DFT results

## HfSiO$_4$ in No. 65, -0.75% uniaxial strain parallel to [001]
PET-OMat-S (machine-learned potential) results
remark: without LO-TO splitting
highest-frequency Γ mode without LO–TO splitting: 834 cm⁻¹
experiment: unstrained HfSiO4 (I41/amd): highest zone-centre phonon 1018 cm⁻¹ (Raman spectroscopy)

## beta-quartz SiO$_2$, +2.4% isotropic strain within the (0001) plane
DFT-PBE results
remark: without LO-TO splitting
highest-frequency Γ mode without LO–TO splitting: 1136 cm⁻¹
experiment: unstrained SiO2 (rutile (stishovite), P42/mnm): highest zone-centre phonon 967 cm⁻¹ (Raman scattering)

## 1T-NbTe$_2$ in No. 164, -3% isotropic strain within the (0001) plane
vdW-DF-C09 results
remark: without LO-TO splitting
highest-frequency Γ mode without LO–TO splitting: 267 cm⁻¹
experiment: unstrained NbTe2 (monoclinic distorted 1T, C2/m): highest zone-centre phonon 254.1 cm⁻¹ (Raman spectroscopy)

## TaInS$_2$ in No. 194
PET-MAD-S 1.6 (machine-learned potential) results
remark: without LO-TO splitting
highest-frequency Γ mode without LO–TO splitting: 372 cm⁻¹

## HfCoRuSi2 in Cmme
PET-OMat-S (machine-learned potential) results
remark: without LO-TO splitting
highest-frequency Γ mode without LO–TO splitting: 499 cm⁻¹

## Mg$_2$CdPAs in No. 156, -1.2% isotropic strain within the (0001) plane
DFT-PBE results
remark: without LO-TO splitting
highest-frequency Γ mode without LO–TO splitting: 302 cm⁻¹

## Ba$_2$BiNbO$_6$ in No. 25
MACE-MPA-0 (machine-learned potential) results
remark: without LO-TO splitting
highest-frequency Γ mode without LO–TO splitting: 705 cm⁻¹

## Al2GaAs3 in I-4m2, +1% biaxial strain in the (110) plane
GFN1-xTB (tight binding) results
remark: without LO-TO splitting
highest-frequency Γ mode without LO–TO splitting: 349 cm⁻¹

## Na2CO3 in C2/m
DFT-PBEsol results
remark: without LO-TO splitting
highest-frequency Γ mode without LO–TO splitting: 1439 cm⁻¹
experiment: Na2CO3 (C2/m): highest zone-centre phonon 1425 cm⁻¹ (film, 80 K, infrared absorption)

## SrAl$_2$Ga$_2$ in No. 164
PET-MAD-S 1.6 (machine-learned potential) results
remark: without LO-TO splitting
highest-frequency Γ mode without LO–TO splitting: 263 cm⁻¹

## TlAlPAs in No. 156
MACE-MPA-0 (machine-learned potential) results
remark: without LO-TO splitting
highest-frequency Γ mode without LO–TO splitting: 351 cm⁻¹

## HfO$_2$ in No. 137, -3% biaxial strain in (110), no Poisson relaxation
DFT-PBE results
remark: without LO-TO splitting
highest-frequency Γ mode without LO–TO splitting: 696 cm⁻¹
experiment: unstrained HfO2 (P21/c): highest zone-centre phonon 773 cm⁻¹ (Raman scattering)

## MnWF$_6$ in No. 148
PET-OMat-S (machine-learned potential) results
remark: without LO-TO splitting
highest-frequency Γ mode without LO–TO splitting: 582 cm⁻¹

## NiAs-type NiTe, -1.5% isotropic strain within the (0001) plane
DFT-PBEsol results
remark: without LO-TO splitting
highest-frequency Γ mode without LO–TO splitting: 203 cm⁻¹

## Ga$_2$AlAs$_2$Sb in No. 44
DFT-r2SCAN results
remark: without LO-TO splitting
highest-frequency Γ mode without LO–TO splitting: 362 cm⁻¹

## ZrTiWSi$_6$ in No. 3
PET-OMAD-S (machine-learned potential) results
remark: without LO-TO splitting
highest-frequency Γ mode without LO–TO splitting: 391 cm⁻¹